First-principles data

Crystal; Symmetry; System; Method; Remark; Result; observed
L12 NbCo3; Pm-3m, #221; biaxially strained by -1% in the (001) plane; PBE; -; "DOS near E_F (about ±0.2 eV) 1.022 states/eV per atom; ⟨v_F⟩ 2.542 10⁵ m/s; energy relative to the unstrained structure 3.074 meV atom⁻¹; mean biaxial stress (tension positive) -3.880 GPa"; -
chalcopyrite magnesium silicon phosphide; -; -; revPBE; -; calculated electronic band gap 1.33 eV; band gap 2.34 eV (chalcopyrite, UV-vis-NIR transmittance)
WMoSe4; -; sheet, +1.5% uniaxial strain along a shortest lattice vector; PBE; -; ionization potential 5.23 eV; -
ZnGaAlS4; I-4, #82; -; MS2; -; calculated smallest valence-to-conduction band gap at the same k-point 3.450 eV; -
MoSeTe; -; 2D sheet; PBE; -; calculated smallest valence-to-conduction band gap at the same k-point 1.276 eV; -
perovskite sodium zinc fluoride; -; biaxially strained by -3% in the (001) plane; r²SCAN; -; "longest Na bond length in the first coordination shell 2.694 Å; strain perpendicular to the (001) plane 2.941 %"; -
NbSb2 (niobium diantimonide); C2/m, #12; biaxially strained by -0.8% in the (010) plane; PBEsol; -; calculated electronic band gap 0.00 eV; -
SrSbP; P4/nmm, #129; biaxially strained by +2.4% in the (001) plane; LDA; doubtful: the k-mesh, or the interpolation on it, may be too coarse; DOS near E_F (about ±0.2 eV) 0.111 states/eV per atom; -
AuNiSn2; P-31m, #162; -; PBE; -; lowest optical phonon frequency at Γ (imaginary shown as negative) 45.03 cm⁻¹; -
AgAl3; P4/mmm; -2% biaxial strain in the (001) plane; PET-OMAD-S (machine-learned potential); -; cell volume per atom 15.7 Å^3/atom; -
L12 Pt3Al; -; -; AM05; -; calculated electronic band gap 0.00 eV; -
InSbSeTe2; R3m, #160; -; PBE+D3(BJ); -; enthalpy of formation -0.25 eV/atom; -
MnFeCo3Ni3; P-4m2, #115; pressurized to 12 GPa; vdW-DF; -; "DOS near E_F (about ±0.2 eV) 1.113 states/eV per atom; spin polarisation near the Fermi level 11.70 %; maximum local spin moment 2.532 μB"; -
Al3As2Sb; I-4m2, #119; +2% biaxial strain parallel to (001), zero out-of-plane strain; r²SCAN; -; total (electronic + ionic) dielectric constant 11.3; -
CoPtPdNi; Pmmm, #47; -; PET-OMat-S (machine-learned potential); -; lowest optical phonon frequency at Γ (imaginary shown as negative) 114.2 cm⁻¹; -
SnGe3; P-3m1; +4.5% biaxial strain in the (0001) plane; PBE; -; cell volume per atom 29.2 Å^3/atom; -
4H-Cu; P63/mmc; +1% uniaxial strain along [11-20]; PBEsol; -; "D(E_F) 0.298 states/eV per atom; ⟨v_F⟩ 10.02 10⁵ m/s; energy relative to the unstrained structure 0.394 meV atom⁻¹; stress along the uniaxial loading direction (positive for tension) 1.418 GPa"; -
Na2CoMnO4; P-3m1, #164; -; PBE; -; "D_calc 4.498 g/cc; ⟨d_NN⟩ 2.096 Å; unit cell dimension a 2.992 Å; c lattice constant 10.66 Å; ⟨d_NN⟩ (Mn site, 6-fold coordination) 2.037 Å"; -
BaBi2Ni2O7; R32, #155; -; PBE+U; -; enthalpy of formation -1.54 eV/atom; -
GeSn2N4; Pm, #6; -; PBE; -; calculated smallest valence-to-conduction band gap at the same k-point 0.523 eV; -
Sn4SiGe3; P3m1; +1.5% biaxial strain in the (0001) plane; PBEsol; -; "unit cell dimension a 4.360 Å; c lattice constant 13.95 Å; D_calc 5.214 g/cc; ⟨d_NN⟩ 2.637 Å; shortest Sn–neighbor distance in the first coordination shell 2.596 Å; longest Sn bond length in the first coordination shell 2.666 Å"; -
ordered Sc0.5Ga0.5N; R-3m, #166; -; r2SCAN+rVV10; -; calculated smallest valence-to-conduction band gap at the same k-point 1.694 eV; -
Cs2PbSnI6; Pmc2_1, #26; biaxially strained by +1.5% in the (001) plane; LDA; -; "unit cell dimension a 4.723 Å; unit-cell parameter b 17.49 Å; c lattice constant 9.989 Å; D_calc 5.444 g/cc; ⟨d_NN⟩ 3.237 Å; shortest Pb–neighbor distance in the first coordination shell 3.057 Å"; -
WMo2S6; P3m1, #156; -; PBE; doubtful: it includes the strain energy of another functional's geometry; enthalpy of formation -0.88 eV/atom; -
CdSiAs2 (cadmium silicon arsenide); R3m, #160; biaxially strained by +2.4% in the (0001) plane; PBEsol; -; "unit cell dimension a 4.195 Å; c lattice constant 19.88 Å; D_calc 4.773 g/cc; ⟨d_NN⟩ 2.429 Å; shortest As–neighbor distance in the first coordination shell 2.297 Å; longest As bond length in the first coordination shell 2.664 Å"; unstrained CdSiAs2 (chalcopyrite, I-42d): density 5.12 g/cm³ (298 K, X-ray)
MgTaNbO6; P-42_1m, #113; biaxially strained by +3% in the (100) plane; r²SCAN; -; calculated electronic band gap 2.75 eV; -
LaGdO3 (lanthanum gadolinium oxide); P3m1, #156; biaxially strained by +1% in the (0001) plane; PBE; -; "maximum local spin moment 6.774 μB; energy relative to the unstrained structure 2.139 meV atom⁻¹; mean biaxial stress (tension positive) 2.307 GPa"; -
PtAu; Imma, #74; -; PBE; -; DOS near E_F (about ±0.4 eV) 0.709 states/eV per atom; -
HfTi2N3; I4/mmm, #139; -; PBEsol; doubtful: it includes the strain energy of another functional's geometry; enthalpy of formation -1.87 eV/atom; -
Pb2SnTiO6; Pmm2, #25; -; PBE; -; enthalpy of formation -1.82 eV/atom; -
ordered In0.5Ga0.5Te; I4/mcm, #140; 4 GPa, relaxed from P4/ncc; LDA; -; relative enthalpy ΔH vs. the I222 polymorph -51.86 meV atom⁻¹; -
Pb2BiTaO6; Amm2, #38; -; r²SCAN; -; longest Bi bond length in the first coordination shell 2.407 Å; -